Calculated properties

With LAK, we obtain for rock-salt RbH (Fm-3m) a cell parameter a of 5.954 Å. As measured, it has a = 6.037 Å (X-ray diffraction).
With HSE06+D3, we obtain for MnP-type palladium monogermanide a cell parameter a of 5.688 Å, a b-axis lattice constant of 3.495 Å and a c-axis lattice parameter of 6.147 Å. As measured, PdGe (Pnma) has a = 5.8, b = 3.5 Å (powder, X-ray diffraction, on the paper's own axes).
Calculations on boron subphosphide (R-3m, no. 166) with LAK yield a cell parameter a of 5.995 Å and a c-axis lattice parameter of 11.891 Å. Experiment gives it a = 5.984, c = 11.85 Å (rhombohedral).
Calculations on cesium samarium cadmium selenide (CsSmCdSe3) (Cmcm, no. 63) with PBEsol yield a cell parameter a of 4.281 Å, a b-axis lattice constant of 15.812 Å and a c-axis lattice parameter of 11.114 Å. As measured, it has a = 4.3, b = 15.779, c = 11.201 Å (153 K, diffraction, on the paper's own axes).